When Sb2RuFeO6 (Pmm2) is calculated with MACE-MPA-0 (machine-learned potential), the lowest optical phonon at the zone centre (negative if imaginary) is -180.1 cm⁻¹. When β-quartz silicon dioxide is calculated with DFT (PBE), the theoretical smallest direct gap is 5.856 eV. Experiment gives SiO2 (P42/mnm) an optical gap of 8.75 eV (single crystal, 290 K, optical absorption threshold). When Co6PtNi (P4/mmm) is calculated with EAM (force field), the volume is 11.5 Å³/atom. When GaIn2BN4 (#8) (under 4 GPa) is calculated with DFT (PBE), the longest distance from N to its first shell of neighbours is 2.124 Å and the change in volume is -2.817 %. We ran DFT (PBE) on CaFCl (#129) (remark: doubtful) and found that its hole mass (harmonic mean over directions) is 1.841 m_e. When La2SiGeO7 (Cm) is calculated with MACE-MPA-0+D3(BJ) (machine-learned potential), the lowest optical phonon at the zone centre (negative if imaginary) is 52.48 cm⁻¹. When ScAgSTe (#25) is calculated with r2SCAN meta-GGA, the volume is 23.5 Å³/atom. We ran PET-OMat-S (machine-learned potential) on TaNbO5 (tantalum niobium oxide) (#107) (under 6 GPa) and found that its volume is 18.7 Å³/atom. We ran DFT (PBE) on Al3PAsSb (#44) and found that its longitudinal speed of sound in a polycrystal is 5.732 km/s, its transverse speed of sound in a polycrystal is 3.272 km/s and its elastic Debye temperature is 372.0 K. When CsTlNb2O7 (cesium thallium niobium oxide) (#123) (under 8 GPa) is calculated with optB88-vdW, the theoretical band gap is 0.00 eV. We ran DFT (PBE) on NbW2MoS8 (niobium tungsten molybdenum sulfide) (#25) (remark: doubtful: it includes the strain energy of another functional's geometry) and found that its formation energy is -0.91 eV/atom. When BiFeO3 (BFO) (#99) is calculated with rev-vdW-DF2, the electron effective mass is 1.72 m_e. When a two-dimensional (2D) nanosheet of BiSbTe3 (under an in-plane biaxial strain of +1.5%) is calculated with DFT (PBEsol), the electron affinity is 4.59 eV. We ran EAM (force field) on the Pt-Cu-Al compound PtCuAl (#74) (remark: doubtful: it relaxed to a cell whose proportions differ from the given one's by over 8%) and found that its lowest optical phonon at the zone centre (negative if imaginary) is -47.55 cm⁻¹. When TiO2 (titania) (#227) is calculated with DFT (PBE), the volume is 24.6 Å³/atom. In the lab, TiO2 (P42/mnm) shows a volume of 10.39 Å³/atom (diffraction). When AgCu (P3m1) is calculated with DFT (PBEsol), the density of states within about 0.2 eV of the Fermi level is 0.287 states/eV per atom and the mean Fermi velocity is 11.21 10⁵ m/s. We ran DFT-LDA on HfTi2N2O (#107) (biaxial ε_∥ = -1.5%, (001) plane) and found that its density of states within about 0.2 eV of the Fermi level is 0.429 states/eV per atom, its energy relative to the unstrained cell is 10.42 meV/atom and its mean in-plane stress, positive in tension is -11.09 GPa. When Au (gold) (#229) is calculated with SCAN, the density of states within about 0.2 eV of the Fermi level is 0.273 states/eV per atom, the mean Fermi velocity is 14.64 10⁵ m/s, the elastic constant C11 is 164.9 GPa, the elastic constant C12 is 169.9 GPa and the elastic constant C44 is 60.00 GPa. We ran revPBE on Cr3Mn3Zn2C2 (chromium manganese zinc carbide) (#115) (remark: doubtful: it includes the strain energy of another functional's geometry) and found that its formation energy is 0.00 eV/atom. We ran rSCAN on Pt2Co21B6 (platinum cobalt boride) (#225) (remark: doubtful) and found that its volume is 9.9 Å³/atom. When chalcopyrite copper aluminum telluride is calculated with HSE06 hybrid DFT, the theoretical band gap is 1.79 eV. Measurements on it find a band gap of 2.06 eV. We ran PBE+D3(BJ) on WMo2VTe8 (Pm) (+1% biaxial strain in the (001) plane) and found that its density of states within about 0.4 eV of the Fermi level is 0.371 states/eV per atom, its energy relative to the unstrained cell is 2.429 meV/atom and its mean in-plane stress, positive in tension is 1.612 GPa. When alpha-quartz germania (#154) is calculated with rigid-ion Morse (force field), the volume is 16.6 Å³/atom. Experiment gives GeO2 (P3221) a volume of 13.54 Å³/atom (298 K, diffraction). We ran MACE-MPA-0 (machine-learned potential) on the Al-Nb compound AlNb3 (#166) and found that its elastic constant C44 is 47.87 GPa, its Poisson's ratio (Hill average) is 0.357, its longitudinal speed of sound in a polycrystal is 5.891 km/s, its transverse speed of sound in a polycrystal is 2.776 km/s and its elastic Debye temperature is 357.5 K. In the lab, AlNb3 (A15, Pm-3n) shows a Debye temperature of 283 K. In the lab, AlNb3 (Pm-3n) shows a longitudinal speed of sound of 5.76 km/s (polycrystal, 300 K).